When orthorhombic TbNiGe2 [Cmcm] is calculated with GGA-PBE, the formation energy is -0.71 eV atom⁻¹.
We ran GGA-PBE on orthorhombic BaGa2Se4 [Cccm] and found that its theoretical E_gap is 1.85 eV.
We ran r²SCAN on tetragonal GdY2H5 [I-4m2] and found that its formation energy is -0.70 eV atom⁻¹.
We ran r2SCAN+U on monoclinic ZnMnFe4O8 [Cm] and found that its formation energy is -1.73 eV atom⁻¹.
In the lab, Al2S3 (α, P61) shows a band gap of 4.1 eV (300 K). We ran HSE on rhombohedral Al2S3 [R-3c] and found that its theoretical minimum direct band gap is 3.69 eV.
When orthorhombic K4Nb2W3O16 [Fmm2] is calculated with r²SCAN, the formation energy is -2.48 eV atom⁻¹.
When tetragonal RaZn2Si2 [I4/mmm] is calculated with GGA-PBE, the formation energy is -0.21 eV atom⁻¹.
We ran r2SCAN+rVV10 on orthorhombic TiTcI2Cl6 [Cmmm] and found that its crystal density is 3.60 g/cm3, its energy relative to competing phases is 101 meV/atom and its E_coh is 3.40 eV atom⁻¹.
When orthorhombic BaSiO2S [Pna21] is calculated with r2SCAN+rVV10, the formation energy is -2.74 eV atom⁻¹.
We ran r2SCAN+U on tetragonal TlCrF3 [I4/mcm] and found that its magnetization M is 0.00 μB/atom.
We ran GGA-PBE on GdRh2Be2 [P-3m1] and found that its formation energy is -0.30 eV atom⁻¹.
We ran r2SCAN+rVV10 on tetragonal Ti3TaS2 [P4mm] and found that its formation energy is -1.03 eV atom⁻¹.
When monoclinic Lu2HgF8 [C2/m] is calculated with r²SCAN, the crystal density is 8.64 g/cm3, the energy relative to competing phases is 52 meV/atom and the E_coh is 5.05 eV atom⁻¹.
When monoclinic BaSi3P2S4 [P21] is calculated with r2SCAN+rVV10, the formation energy is -0.90 eV atom⁻¹.
When EuGaCl3 [Cmcm] is calculated with r2SCAN+rVV10 (remark: the magnetic order is undecided), the magnetization M is 1.40 μB/atom.
We ran r²SCAN on orthorhombic Hf3SnN [Cmcm] and found that its atomic volume is 17.6 Å³/atom.
When hexagonal CsRuO3 [P-6m2] (transition: Néel) is calculated with PBE force theorem, the paramagnetic Curie temperature θp (force theorem) is -152 K, the force-theorem magnon bandwidth is 306 meV and the spin-wave velocity (magnetic force theorem) is 146.5 km s⁻¹.
We ran r2SCAN+rVV10 on trigonal Cu2MnTe2 [P-3m1] and found that its formation energy is -0.23 eV atom⁻¹.
When triclinic FeO2 [P-1] is calculated with r²SCAN, the crystal density is 5.52 g/cm3, the E_coh is 4.67 eV atom⁻¹ and the N(EF) is 0.21 per eV per atom.
When cubic In3TaS4 [I-43m] is calculated with GGA-PBE, the crystal density is 4.73 g/cm3, the energy relative to competing phases is 124 meV/atom and the E_coh is 4.00 eV atom⁻¹.
When CoF2 (P42/mnm) is measured, the ordered moment is 2.57 μB (for Co, at a low temperature). We ran r2SCAN+rVV10 on fluorite-type CoF2 and found that its maximum local magnetic moment is 2.66 μB, its Js is 0.00 T and its energy gain of the FM state over the most stable alternative spin configuration is -16 meV per magnetic atom.
We ran r²SCAN on orthorhombic Na3RhH4 [Immm] and found that its magnetization M is 0.00 μB/atom.
We ran PET-MAD, by classical dynamics at 300 K on tetragonal Sc2Pt2In [P4/mbm] (temperature: 1200) and found that its αL(300 K) from MD with a universal MLIP is 14.0 ppm/°C.
We ran r²SCAN on monoclinic ZrSe2S [P21/m] and found that its crystal density is 4.88 g/cm3, its energy relative to competing phases is 38 meV/atom and its E_coh is 4.70 eV atom⁻¹.